Calculated properties

Zr6Tc5Au [Immm]; the Boltzmann equation for a metal (on r2SCAN's electron-phonon coupling, with PBEsol's spin-orbit correction); mean free path of electrons at 300 K in r2SCAN, with any correction for spin-orbit coupling: 11.2 nm; phonon-limited resistivity at 300 K in r2SCAN, with any correction for spin-orbit coupling: 16.02 μΩ cm; resistivity at 300 K of a square wire 8 nm wide in r2SCAN, with any correction for spin-orbit coupling: 24.1 μΩ cm; Drude lifetime of the electrons at 300 K in r2SCAN, with any correction for spin-orbit coupling: 17.4 fs; ratio of the highest to the lowest resistivity by direction: 1.83; phonon-limited resistivity at 300 K along the best direction: 12.08 μΩ cm
Co3NiSi8 [Pm-3m]; phonons alone in r2SCAN, at 300 K; mean free path of electrons at 300 K in r2SCAN, with any correction for spin-orbit coupling: 15.3 nm; phonon-limited resistivity at 300 K: 8.55 μΩ cm
Li2Cd5 [C2/c]; phonons alone in r2SCAN, at 300 K; mean free path of electrons at 300 K in r2SCAN, with any correction for spin-orbit coupling: 12.9 nm; phonon-limited resistivity at 300 K in r2SCAN, with any correction for spin-orbit coupling: 11.08 μΩ cm
HfZn [Pm-3m]; the Boltzmann equation for a metal (on r2SCAN's electron-phonon coupling, with PBEsol's spin-orbit correction); mean free path of electrons at 300 K in r2SCAN, with any correction for spin-orbit coupling: 16.4 nm; phonon-limited resistivity at 300 K: 27.11 μΩ cm; resistivity at 300 K of a square wire 8 nm wide in r2SCAN, with any correction for spin-orbit coupling: 76.8 μΩ cm; Drude lifetime of the electrons at 300 K in r2SCAN, with any correction for spin-orbit coupling: 30.1 fs; ratio of the highest to the lowest resistivity by direction in r2SCAN, with any correction for spin-orbit coupling: 1.00; phonon-limited resistivity at 300 K along the best direction in r2SCAN, with any correction for spin-orbit coupling: 27.11 μΩ cm
Nb4GeC2 [Cmcm]; phonons alone in r2SCAN, at 300 K; mean free path of electrons at 300 K in r2SCAN, with any correction for spin-orbit coupling: 4.1 nm; phonon-limited resistivity at 300 K in r2SCAN, with any correction for spin-orbit coupling: 47.50 μΩ cm
Ta6RhAu [Pm-3]; the Boltzmann equation for a metal (on r2SCAN's electron-phonon coupling, with PBEsol's spin-orbit correction); mean free path of electrons at 300 K in r2SCAN, with any correction for spin-orbit coupling: 2.2 nm; phonon-limited resistivity at 300 K in r2SCAN, with any correction for spin-orbit coupling: 116.55 μΩ cm; resistivity at 300 K of a square wire 8 nm wide in r2SCAN, with any correction for spin-orbit coupling: 141.4 μΩ cm; Drude lifetime of the electrons at 300 K: 5.87 fs; ratio of the highest to the lowest resistivity by direction in r2SCAN, with any correction for spin-orbit coupling: 1.00; phonon-limited resistivity at 300 K along the best direction in r2SCAN, with any correction for spin-orbit coupling: 116.55 μΩ cm
V5GeSi2 [I4/mcm]; phonons alone in r2SCAN, at 300 K; mean free path of electrons at 300 K in r2SCAN, with any correction for spin-orbit coupling: 3.8 nm; phonon-limited resistivity at 300 K in r2SCAN, with any correction for spin-orbit coupling: 43.85 μΩ cm
rock-salt ScS [Fm-3m]; phonons alone in r2SCAN, at 300 K; mean free path of electrons at 300 K in r2SCAN, with any correction for spin-orbit coupling: 2.8 nm; phonon-limited resistivity at 300 K: 31.75 μΩ cm; vs experiment: resistivity = 20 μΩ cm (300 K)
Y2B3C2 [Cmmm]; phonons alone in r2SCAN, at 300 K; mean free path of electrons at 300 K in r2SCAN, with any correction for spin-orbit coupling: 7.0 nm; phonon-limited resistivity at 300 K in r2SCAN, with any correction for spin-orbit coupling: 21.68 μΩ cm
Ta4NiGa [P4/mcc]; the Boltzmann equation for a metal (on r2SCAN's electron-phonon coupling, with PBEsol's spin-orbit correction); mean free path of electrons at 300 K in r2SCAN, with any correction for spin-orbit coupling: 4.1 nm; phonon-limited resistivity at 300 K: 74.80 μΩ cm; resistivity at 300 K of a square wire 8 nm wide in r2SCAN, with any correction for spin-orbit coupling: 70.1 μΩ cm; Drude lifetime of the electrons at 300 K in r2SCAN, with any correction for spin-orbit coupling: 12.9 fs; ratio of the highest to the lowest resistivity by direction in r2SCAN, with any correction for spin-orbit coupling: 1.84; phonon-limited resistivity at 300 K along the best direction in r2SCAN, with any correction for spin-orbit coupling: 52.04 μΩ cm
Hf3AlN [Cmcm]; the Boltzmann equation for a metal (on r2SCAN's electron-phonon coupling, with PBEsol's spin-orbit correction); mean free path of electrons at 300 K in r2SCAN, with any correction for spin-orbit coupling: 5.1 nm; phonon-limited resistivity at 300 K: 31.60 μΩ cm; resistivity at 300 K of a square wire 8 nm wide in r2SCAN, with any correction for spin-orbit coupling: 20.0 μΩ cm; Drude lifetime of the electrons at 300 K in r2SCAN, with any correction for spin-orbit coupling: 10.6 fs; ratio of the highest to the lowest resistivity by direction in r2SCAN, with any correction for spin-orbit coupling: 8.94; phonon-limited resistivity at 300 K along the best direction in r2SCAN, with any correction for spin-orbit coupling: 15.20 μΩ cm
Sr2Zn7 [R-3m]; phonons alone in r2SCAN, at 300 K; mean free path of electrons at 300 K in r2SCAN, with any correction for spin-orbit coupling: 4.2 nm; phonon-limited resistivity at 300 K in r2SCAN, with any correction for spin-orbit coupling: 42.30 μΩ cm